{"formula": "MoN", "sg": "P6₃/mmc, #194", "case": "+2% biaxial strain in the (0001) plane, other dimensions held", "xc": "PW91", "density of electronic states g(E) within roughly 0.2 eV on either side of the Fermi level [states/eV per atom]": 0.395}
{"formula": "ZrTiAs₂Br₂", "case": "isolated sheet", "xc": "DFT-r2SCAN", "remark": "doubtful", "density of electronic states g(E) within roughly 0.2 eV on either side of the Fermi level [states/eV per atom]": 0.320}
{"formula": "MoNiSi", "sg": "F4̄3m, #216", "xc": "DFT-PBE", "density of electronic states g(E) within roughly 0.2 eV on either side of the Fermi level [states/eV per atom]": 0.911, "Fermi-surface average of vF [10⁵ m/s]": 1.975, "spin polarization around the Fermi energy [%]": 25.25, "largest on-site spin moment [μ_B]": 1.114}
{"formula": "BaSi₂", "sg": "P6/mmm, #191", "case": "at 2 GPa", "xc": "DFT-PBE", "density of electronic states g(E) within roughly 0.2 eV on either side of the Fermi level [states/eV per atom]": 0.581}
{"formula": "Fe2RhPd", "sg": "P4/mmm", "xc": "DFT-PBEsol", "remark": "not the ground state", "density of electronic states g(E) within roughly 0.2 eV on either side of the Fermi level [states/eV per atom]": 1.101, "Fermi-surface average of vF [10⁵ m/s]": 3.077, "spin polarization around the Fermi energy [%]": -22.38, "largest on-site spin moment [μ_B]": 2.866}
{"formula": "TaAl", "sg": "P6̄m2, #187", "xc": "DFT-PBEsol", "density of electronic states g(E) within roughly 0.2 eV on either side of the Fermi level [states/eV per atom]": 0.509, "Fermi-surface average of vF [10⁵ m/s]": 5.698}
{"formula": "PtCd", "sg": "R3̄m, #166", "xc": "DFT-PBE", "density of electronic states g(E) within roughly 0.2 eV on either side of the Fermi level [states/eV per atom]": 0.521, "Fermi-surface average of vF [10⁵ m/s]": 7.147}
{"formula": "Ba₂InBi", "sg": "Amm2, #38", "xc": "DFT (LDA)", "density of electronic states g(E) within roughly 0.2 eV on either side of the Fermi level [states/eV per atom]": 0.646, "Fermi-surface average of vF [10⁵ m/s]": 3.080}
{"formula": "VTe2", "case": "sheet, +2.25% uniaxial strain in its plane, at right angles to a shortest lattice vector", "xc": "DFT-PBE", "remark": "doubtful", "density of electronic states g(E) within roughly 0.2 eV on either side of the Fermi level [states/eV per atom]": 0.662, "spin polarization around the Fermi energy [%]": 29.43}
{"formula": "RuFeAl₂", "sg": "P4/mmm, #123", "xc": "DFT-r2SCAN", "density of electronic states g(E) within roughly 0.2 eV on either side of the Fermi level [states/eV per atom]": 0.760, "Fermi-surface average of vF [10⁵ m/s]": 3.620, "spin polarization around the Fermi energy [%]": -56.93}
{"formula": "TiSSe", "sg": "P6₃mc, #186", "xc": "rev-vdW-DF2", "remark": "doubtful", "density of electronic states g(E) within roughly 0.2 eV on either side of the Fermi level [states/eV per atom]": 0.187}
{"formula": "SnGeSi", "sg": "Imm2, #44", "case": "+3% uniaxial strain along [100]", "xc": "AM05", "remark": "doubtful", "density of electronic states g(E) within roughly 0.2 eV on either side of the Fermi level [states/eV per atom]": 0.059}
{"formula": "TaSnS₃Se", "case": "isolated sheet, +4% biaxial strain in its plane", "xc": "rSCAN", "density of electronic states g(E) within roughly 0.2 eV on either side of the Fermi level [states/eV per atom]": 0.317}
{"formula": "CaTl₂Si₂", "sg": "P4mm, #99", "case": "+1% biaxial strain in the (110) plane, other dimensions held", "xc": "r2SCAN+D3(BJ)", "remark": "doubtful", "density of electronic states g(E) within roughly 0.2 eV on either side of the Fermi level [states/eV per atom]": 0.222}
{"formula": "NiAs-type SnCu", "sg": "P6₃/mmc, #194", "case": "+0.75% uniaxial strain along [0001]", "xc": "DFT-PBEsol", "density of electronic states g(E) within roughly 0.2 eV on either side of the Fermi level [states/eV per atom]": 0.315, "Fermi-surface average of vF [10⁵ m/s]": 11.42, "uniaxial normal stress (compression negative) [GPa]": 1.322}
{"formula": "CaMnFeP₂", "sg": "I4̄m2, #119", "case": "-1% biaxial strain in the (001) plane", "xc": "DFT-r2SCAN", "density of electronic states g(E) within roughly 0.2 eV on either side of the Fermi level [states/eV per atom]": 0.819}
{"formula": "SiC", "sg": "P6̄m2, #187", "xc": "SCAN", "density of electronic states g(E) within roughly 0.2 eV on either side of the Fermi level [states/eV per atom]": 0.257, "Fermi-surface average of vF [10⁵ m/s]": 11.57}
{"formula": "GaSb", "sg": "Immm, #71", "xc": "DFT-r2SCAN", "density of electronic states g(E) within roughly 0.2 eV on either side of the Fermi level [states/eV per atom]": 0.347, "Fermi-surface average of vF [10⁵ m/s]": 13.12}
{"formula": "NaFeF₃", "sg": "Cmcm, #63", "case": "spins ferromagnetic", "xc": "DFT-PBE", "density of electronic states g(E) within roughly 0.2 eV on either side of the Fermi level [states/eV per atom]": 0.481, "spin polarization around the Fermi energy [%]": -100, "largest on-site spin moment [μ_B]": 3.495, "experiment": "NaFeF3 (Pnma): ordered moment 4.25 μB (for Fe, at 2 K, by neutron diffraction, on a powder)"}
{"formula": "LaAl₂Ge₂", "sg": "P3̄m1, #164", "case": "+1.5% biaxial strain in the (0001) plane", "xc": "DFT-PBEsol", "density of electronic states g(E) within roughly 0.2 eV on either side of the Fermi level [states/eV per atom]": 0.356, "energy relative to the unstrained structure [meV per atom]": 3.479, "average of the two in-plane principal stresses (tension taken as positive) [GPa]": 1.555}
{"formula": "Ag₃AuCu₂Sn₂", "sg": "Amm2, #38", "case": "at 5 GPa", "xc": "LAK", "density of electronic states g(E) within roughly 0.2 eV on either side of the Fermi level [states/eV per atom]": 0.261}
{"formula": "TiGa", "sg": "P4/nmm, #129", "xc": "DFT-PBEsol", "density of electronic states g(E) within roughly 0.2 eV on either side of the Fermi level [states/eV per atom]": 0.904, "Fermi-surface average of vF [10⁵ m/s]": 2.716}
{"formula": "Ge3C", "sg": "P3m1", "xc": "DFT (LDA)", "density of electronic states g(E) within roughly 0.2 eV on either side of the Fermi level [states/eV per atom]": 0.156, "Fermi-surface average of vF [10⁵ m/s]": 4.579, "VRH shear modulus G [GPa]": 61.02, "Young's modulus E in the Hill approximation [GPa]": 153.0, "c11 [GPa]": 168.9, "c12 [GPa]": 64.35}
{"formula": "Nb2S3Te", "sg": "P3m1", "xc": "PBE+D3(BJ)", "density of electronic states g(E) within roughly 0.2 eV on either side of the Fermi level [states/eV per atom]": 0.961}